Computed values

At the HSE06 level, Al2B5N8Sc [Cm] shows a computed bandgap of 3.72 eV.
At the HSE06 level, O2Ti (anatase) shows a computed bandgap of 3.59 eV. As measured, it has a band gap of 3.2 eV (anatase, bulk).
According to HSE06@PBE, the (10-10) surface of wurtzite GaP [P63mc] (6.7 Å film) has a computed bandgap of 2.30 eV. As measured, GaP (P63mc) has a band gap of 2.19 eV (nanostructure, film, 10 K, photoluminescence excitation).
At the HSE06 level, the (001) facet of fcc Yb (5.4 Å slab) (remark: 4f levels left out) shows a computed bandgap of 0.00 eV. In the lab, bulk Yb (Fm-3m) shows a band gap of 0 eV (a metal, no gap).
According to LDA, a sheet of HfZrSeS5 has a computed bandgap of 0.70 eV.
At the PBE level, the (010) surface of YAl3N4 [Cm] (6.6 Å film) shows a computed bandgap of 2.01 eV.
At the PBEsol level, the (100) surface of LaCuSb2 [P4/nmm] (4.3 Å film) shows a computed bandgap of 0.00 eV. Experimentally, bulk LaCuSb2 (P4/nmm) has a band gap of 0 eV (a metal, no gap).
At the HSE06 level, a 2D form of HfPtS4 shows a computed bandgap of 2.12 eV.
At the PW91 level, the (11-20) facet of AlGaO3 [R-3] (4.9 Å slab) shows a computed bandgap of 2.06 eV. Experiment gives AlGaO3 (alloy, R-3c) a band gap of 6.45 eV (film, XPS energy-loss onset).
At the r2SCAN level, BiBrCdS2 [C2/m] shows a computed bandgap of 2.14 eV.
According to PBEsol+D3, the (010) surface of MgCd3S4 [P21/m] (7.6 Å film) has a computed bandgap of 0.56 eV.
According to HSE06@PBE, the (11-20) facet of CNNaO [R3m] (8.6 Å slab) has a computed bandgap of 5.85 eV.
At the PBE level, a sheet of SnSeTe shows a computed bandgap of 0.00 eV.
According to r²SCAN+rVV10, the (110) surface of NiRu [P4/mmm] (10.9 Å film) has a computed bandgap of 0.00 eV.
At the PBEsol level, the (001) surface of alpha-NaVO3 [C2/c] (11.1 Å film) shows a computed bandgap of 2.96 eV. In experiments on bulk NaVO3 (C2/c), the band gap is 3.1 eV (powder, 295 K, diffuse reflectance).
According to PBE+D3(BJ), Al2InP3 [Imm2] has a computed bandgap of 1.57 eV.
According to RPBE, the (110) facet of CHfNZr [P4/mmm] (9.2 Å slab) has a computed bandgap of 0.00 eV.
At the PBEsol level, the (110) facet of In2NP [Pmc21] (10.0 Å slab) shows a computed bandgap of 0.69 eV.
At the HSE06@PBE level, La4O4TeSe [P2/m] shows a computed bandgap of 2.76 eV.
According to HSE06, Nowotny–Juza AsLiZn has a computed bandgap of 1.67 eV. In experiments on it, the band gap is 1.51 eV.
According to PBE, a (100) surface slab of O2Ru (slab thickness of about 11 Å) has a computed bandgap of 0.00 eV.
At the HSE06@PBE level, the (010) surface of Ta2O5 [Cmmm] (13.0 Å film) shows a computed bandgap of 2.79 eV. As measured, bulk Ta2O5 (phase not stated) has a band gap of 4.0 eV (approximate).
At the r²SCAN+D4 level, the (110) facet of 3C-CSi [F-43m] (H-capped slab of thickness 6.2 Å) shows a computed bandgap of 2.85 eV. In the lab, bulk CSi (β (cubic, diamond-type), F-43m) shows a band gap of 2.2 eV.
According to WC, the (110) surface of zinc-blende AlP [F-43m] (13.6 Å film) has a computed bandgap of 0.96 eV. Experimentally, bulk AlP (F-43m) has a band gap of 2.45 eV (300 K).